* MgTiGa2 [P4/mmm], +1.6% uniaxial strain along [001]: r2SCAN meta-GGA D(E) averaged from about 0.2 eV below to about 0.2 eV above E_F 0.345 states/eV per atom, ⟨v_F⟩ 5.632 10⁵ m/s, energy relative to the unstrained structure 2.047 meV per atom, uniaxial stress (tension positive) 2.509 GPa
* Ga5InP5Sb [P3m1]: r2SCAN meta-GGA (remark: without LO-TO splitting) highest-frequency Γ mode without LO–TO splitting 378 cm^-1
* BaSr2CaSe3S [Pm]: HSE06 hybrid DFT (remark: doubtful: it includes the strain energy of another functional's geometry) BaSr2CaSe4–BaSr2CaS4 mixing energy (P2/m endmembers as reference) 11.12 meV per atom
* ZnMg2O3 [P-3m1]: r2SCAN meta-GGA (remark: doubtful) lattice thermal conductivity (κ_xx + κ_yy + κ_zz)/3 at 300 K 12.55 W/m·K, c-axis lattice thermal conductivity at 300 K 9.159 W/m·K
* Ti3Mg5 [I4/mmm]: PET-OMAD-S (machine-learned potential) cell volume per atom 19.2 Å^3/atom
* β-ErH2 [Fm-3m], +2% biaxial strain in the (110) plane, other dimensions held: DFT (PBEsol) D(E) averaged from about 0.2 eV below to about 0.2 eV above E_F 2.400 states/eV per atom, ⟨v_F⟩ 0.505 10⁵ m/s, spin polarisation in the vicinity of the Fermi level -90.28 %, highest spin magnetic moment among all atomic sites 2.481 Bohr magnetons, energy relative to the unstrained structure 4.425 meV per atom, mean biaxial stress (tension positive) 3.139 GPa [lab value: unstrained ErH2 (Fm-3m): ordered moment = 2.75 μB (powder, for Er, 166Er Mössbauer hyperfine field)]
* GaZn2Pd4Mg [P4/mmm]: HSE06 hybrid DFT enthalpy of formation -0.79 eV/atom
* RuRbO3 [R-3m]: r2SCAN meta-GGA cell length a 5.391 Å, c-axis length 18.15 Å, volumetric mass density 5.114 g/cc, mean NN distance 2.139 Å, avg. distance from Ru to its 6 NNs 1.946 Å
* BiSeBr [P2_1/m]: PET-MAD-S 1.6+D3(BJ) (machine-learned potential) cell volume per atom 31.7 Å^3/atom
* AlIn3As2Sb2 [Cmm2], uniaxial strain ∥ [010]: -1%: BEEF-vdW (remark: without LO-TO splitting) highest-frequency Γ mode without LO–TO splitting 292 cm^-1
* BiPb2Sr [P4/mmm]: HSE06 hybrid DFT (remark: without LO-TO splitting) highest-frequency Γ mode without LO–TO splitting 124 cm^-1
* AuIrLa [P-6m2]: DFT (PBEsol) D(E) averaged from about 0.2 eV below to about 0.2 eV above E_F 1.039 states/eV per atom, ⟨v_F⟩ 2.501 10⁵ m/s, polarization-averaged intraband plasma energy 3.328 eV, Drude plasma frequency for light polarized in the basal plane 3.514 eV, Drude ħω_p (c-axis component) 2.923 eV, directionally averaged resistivity–mean free path product 14.25 10⁻¹⁶ Ω m²